First-principles data

| formula | space group | case | method | result | experiment |
|---|---|---|---|---|---|
| tin telluride (SnTe<sub>2</sub>) | P6<sub>3</sub>mc, hexagonal | -3% [0001] uniaxial strain | r2SCAN+D3(BJ) | lattice parameter a 4.183 Å; c lattice constant 12.35 Å; density ρ 6.634 g cm⁻³; mean nearest-neighbour distance 2.971 Å; shortest Sn nearest-neighbour distance 2.965 Å; maximum distance from Sn to its first-shell neighbors 2.984 Å | - |
| Au-In-Bi compound Au<sub>3</sub>InBi | P3m1, trigonal | (0001) in-plane biaxial strain of +1% | r2SCAN meta-GGA | lattice parameter a 4.699 Å; c lattice constant 6.113 Å; density ρ 12.99 g cm⁻³; mean nearest-neighbour distance 2.818 Å; shortest Au nearest-neighbour distance 2.776 Å; maximum distance from Au to its first-shell neighbors 3.627 Å | - |
| strontium copper tungsten oxide (Sr<sub>2</sub>CuWO<sub>6</sub>) | C2/m, monoclinic | - | r2SCAN meta-GGA | lattice parameter a 10.05 Å; unit cell dimension b 5.445 Å; c lattice constant 5.484 Å; density ρ 6.840 g cm⁻³; mean nearest-neighbour distance 2.040 Å; β (conventional cell) 123.0 ° | - |
| Ba4Sn3Ge9 | Cm | +0.8% uniaxial strain along [001] | r2SCAN meta-GGA | lattice parameter a 11.56 Å; unit cell dimension b 11.34 Å; c lattice constant 8.672 Å; density ρ 6.049 g cm⁻³; mean nearest-neighbour distance 2.825 Å; shortest Ba nearest-neighbour distance 3.381 Å | - |
| Ca-Ag compound CaAg<sub>2</sub> | Imma, orthorhombic | - | r2SCAN meta-GGA | lattice parameter a 4.682 Å; unit cell dimension b 7.294 Å; c lattice constant 8.120 Å; density ρ 6.127 g cm⁻³; mean nearest-neighbour distance 2.904 Å; shortest Ca nearest-neighbour distance 3.231 Å | a = 4.68, b = 7.26, c = 8.14 Å (diffraction, on the paper's own axes) |
| Y<sub>4</sub>SeTe<sub>5</sub> | C2/m, monoclinic | (010) in-plane biaxial strain of -2.4% | r2SCAN meta-GGA | lattice parameter a 18.37 Å; unit cell dimension b 4.362 Å; c lattice constant 8.472 Å; density ρ 5.407 g cm⁻³; mean nearest-neighbour distance 2.974 Å; shortest Se nearest-neighbour distance 3.013 Å | - |
| Ti-Mn-Co compound TiMnCo<sub>4</sub> | F-43m, cubic | - | DFT (PBEsol) | lattice parameter a 6.533 Å; density ρ 8.066 g cm⁻³; mean nearest-neighbour distance 2.438 Å; shortest Co nearest-neighbour distance 2.303 Å; maximum distance from Co to its first-shell neighbors 2.316 Å | - |
| tantalum niobium phosphide (TaNbP<sub>2</sub>) | Pc, monoclinic | - | r2SCAN meta-GGA | lattice parameter a 4.712 Å; unit cell dimension b 4.713 Å; c lattice constant 6.174 Å; density ρ 8.800 g cm⁻³; mean nearest-neighbour distance 2.530 Å; β (conventional cell) 112.4 ° | - |
| magnesium mercury zinc telluride (MgHg<sub>2</sub>ZnTe<sub>4</sub>) | P-4m2, tetragonal | -1% [001] uniaxial strain | HSE06 hybrid DFT | lattice parameter a 4.567 Å; c lattice constant 12.73 Å; density ρ 6.263 g cm⁻³; mean nearest-neighbour distance 2.761 Å; shortest Hg nearest-neighbour distance 2.829 Å; maximum distance from Hg to its first-shell neighbors 2.831 Å | - |
| Nb-Cu-Co-Al compound NbCu<sub>2</sub>CoAl<sub>2</sub> | Pmma, orthorhombic | - | r2SCAN meta-GGA | lattice parameter a 4.217 Å; unit cell dimension b 2.843 Å; c lattice constant 13.06 Å; density ρ 7.061 g cm⁻³; mean nearest-neighbour distance 2.488 Å; shortest Cu nearest-neighbour distance 2.446 Å | - |
| CaGe<sub>2</sub>O<sub>5</sub> | P-1, triclinic | (001) in-plane biaxial strain of -1.5% | HSE06 hybrid DFT | lattice parameter a 5.374 Å; unit cell dimension b 5.438 Å; c lattice constant 6.920 Å; density ρ 4.919 g cm⁻³; mean nearest-neighbour distance 1.828 Å; shortest O nearest-neighbour distance 1.738 Å | CaGe2O5 (P-1): c = 6.862 Å (powder X-ray diffraction, on the paper's own axes); unstrained CaGe2O5 (phase not stated): density 4.86 g/cm³ |
| lead zirconium oxide (PbZrO<sub>3</sub>) | R-3, rhombohedral | +1.5% [0001] uniaxial strain | r2SCAN meta-GGA | lattice parameter a 5.554 Å; c lattice constant 19.60 Å; density ρ 6.590 g cm⁻³; mean nearest-neighbour distance 2.134 Å; shortest Zr nearest-neighbour distance 2.097 Å; maximum distance from Zr to its first-shell neighbors 2.111 Å | unstrained PbZrO3 (Pbam): density 8.3 g/cm³ |
| lithium scandium bismuth oxide (LiSc<sub>2</sub>BiO<sub>6</sub>) | R3, rhombohedral | R3-type order, 100% pairs of dissimilar atoms | HSE06 hybrid DFT | lattice parameter a 5.360 Å; c lattice constant 14.56 Å; density ρ 5.523 g cm⁻³; mean nearest-neighbour distance 2.058 Å | - |
| zirconium niobium vanadium nitride (ZrNbVN<sub>3</sub>) | Imm2, orthorhombic | (001) in-plane biaxial strain of -0.8% | DFT (PBEsol) | lattice parameter a 3.038 Å; unit cell dimension b 4.341 Å; c lattice constant 9.343 Å; density ρ 7.468 g cm⁻³; mean nearest-neighbour distance 2.120 Å; shortest N nearest-neighbour distance 2.051 Å | - |
| chalcopyrite AlAgSe<sub>2</sub> | I-42d, tetragonal | +1.6% [110] uniaxial strain | HSE06 hybrid DFT | lattice parameter a 6.053 Å; c lattice constant 10.85 Å; density ρ 4.892 g cm⁻³; mean nearest-neighbour distance 2.467 Å; shortest Ag nearest-neighbour distance 2.677 Å; maximum distance from Ag to its first-shell neighbors 2.690 Å | unstrained AlAgSe2 (chalcopyrite, I-42d): a = 5.968, c = 10.77 Å (298 K), density 5.07 g/cm³ (X-ray) |
| gallium niobium oxide (GaNbO<sub>4</sub>) | C2/m, monoclinic | -0.75% [100] uniaxial strain | HSE06 hybrid DFT | lattice parameter a 12.41 Å; unit cell dimension b 3.790 Å; c lattice constant 6.619 Å; density ρ 5.076 g cm⁻³; mean nearest-neighbour distance 1.877 Å; shortest O nearest-neighbour distance 1.783 Å | GaNbO4 (C2/m): a = 12.66, b = 3.792, c = 6.615 Å (diffraction, on the paper's own axes) |